First-principles data

BeSiP₂ (space group No. 160) by HSE06@PBE -> calculated min. direct gap 2.231 eV
NbVO₄ (space group No. 113) by GGA-PBEsol -> net magnetization 0.3 Bohr magnetons per atom
ZrHfP₂Cl₂ (space group No. 6), atomically thin sheet, 1-layer-thick film by PBE+D3(BJ) -> cleavage energy E_cl 0.4 J/m²
L10 FeNi (space group No. 123) by GGA-PBE -> average DOS within approximately ±0.2 eV of the Fermi level 0.623 states/eV per atom, Fermi-surface average of v_F 4.675 10⁵ m/s, spin polarisation near the Fermi level -29.81 %, maximum site-projected spin moment 2.567 Bohr magnetons [measured: FeNi (alloy, Fm-3m): ordered moment 2.6 μB (for Fe, neutron diffuse scattering)]
NiPd₂IrSi₂ (space group No. 156) by GGA-PBEsol -> volume 14 Å³ per atom
Pt3Fe (space group P4/mmm), Au substituting for Pt (site 1 of 2), 1 in 24 by r²SCAN -> average DOS within approximately ±0.4 eV of the Fermi level 0.710 states/eV per atom, total spin moment per cell 0.000 Bohr magnetons, maximum site-projected spin moment 3.631 Bohr magnetons
theta-tantalum nitride by GGA-PBEsol -> heat of formation -1.4 eV/atom [measured: TaN (hexagonal): formation enthalpy -251 kJ/mol (298 K)]
MoTiN₂, thin (10-10)-oriented layer, thickness ≈ 7 Å, P substituted for the outermost N by GGA-PBE -> calculated band gap E_g 0.0 eV
tin dioxide (space group No. 82), (100) slab, 10.0 Å thick film by r²SCAN -> ionization energy 8.3 eV [measured: SnO2 (P42/mnm): ionisation energy 8.6 eV]
MgGaInO₄ (space group No. 160), nitrogen dopant on an oxygen site (next to 3 In and 1 Mg), 25% N-doped by PBE+rVV10L -> calculated largest eigenvalue gap in the neighborhood of the Fermi level 0.639 eV, calculated gap between the highest occupied and lowest unoccupied levels 0.000 eV
InAlP2 (space group Pmc21), (110) surface, 10.4 Å film by GGA-PBEsol -> ionization energy 5.4 eV
SnGeSeTe (space group No. 160), (11-20) slab, 8.3 Å thick film by HSE -> ionization energy 4.9 eV
V2C (space group P-3m1), (10-10) surface, 7.5 Å film by GGA-PBEsol -> average DOS within approximately ±0.2 eV of the Fermi level 1.026 states/eV per atom
Mg₂Sr (space group No. 194), neutral interstitial oxygen atom, 36-atom supercell by LDA -> average DOS within approximately ±0.4 eV of the Fermi level 0.675 states/eV per atom
WMoSi₄ (space group No. 65), (100) slab, 9.0 Å thick film by LDA -> workfunction 4.5 eV
BiAsN₂F₂ (space group No. 15), atomically thin sheet, 1-layer-thick film by PBE+D3(BJ) -> average nearest-neighbour interatomic distance 1.831 Å, thickness d from the bottommost to the topmost atom 4.734 Å, lattice constant a 5.186 Å, b lattice parameter 5.953 Å
Al₂TiRu₃ (space group No. 164) by GGA-PBE -> average DOS within approximately ±0.4 eV of the Fermi level 0.599 states/eV per atom
Al₁₀MoW (space group No. 149), gallium dopant on an aluminum site (site 2 of 5), 1 of 30 replaced by GGA-PBE -> substitutional energy 0.4 eV
indium sulfide (space group No. 167), oxygen dopant on a sulfur site, 1 of 18 replaced by LDA (remark: doubtful) -> calculated gap between the highest occupied and lowest unoccupied levels 0.000 eV
Pb₈S₇Se (space group No. 10), antimony dopant on a lead site (site 4 of 4), 12.5% Sb-doped by r²SCAN -> calculated largest eigenvalue gap in the neighborhood of the Fermi level 0.547 eV, calculated gap between the highest occupied and lowest unoccupied levels 0.000 eV
rhombohedral graphite (carbon), atomically thin sheet, number of layers: 2 by LDA -> cleavage energy E_cl 0.1 J/m²
MoWO₆ (space group No. 38), atomically thin sheet, number of layers: 2 by rev-vdW-DF2 (remark: doubtful) -> workfunction 8.1 eV
Nb₃TaP₄ (space group No. 5) by GGA-PBE -> volumetric mass density 7.586 g/cm3, average nearest-neighbour interatomic distance 2.538 Å, lattice constant a 4.730 Å, b lattice parameter 11.41 Å, unit-cell edge length c 4.732 Å, angle between the a and c axes of the conventional cell 90.11 deg
ullmannite-type NiSbSe, (001) slab, 6.0 Å thick film by GGA-PBEsol -> average DOS within approximately ±0.2 eV of the Fermi level 0.748 states/eV per atom